Compound  Space group  Functional  Remark  ΔE<sub>f</sub> [eV atom⁻¹]  measured
Au<sub>2</sub>AgIn  P3m1, #156  SevenNet-l3i5 (machine-learned potential)  -  0.01  -
TiWCu<sub>2</sub>  Pmm2, #25  LDA  doubtful: it includes the strain energy of another functional's geometry  0.25  -
BaReBi2  I-4m2  PBE  -  0.10  -
zinc-blende GaN  F-43m  PBEsol  -  -0.58  GaN (P63mc): formation enthalpy = -100 kJ/mol, or -0.54 eV/atom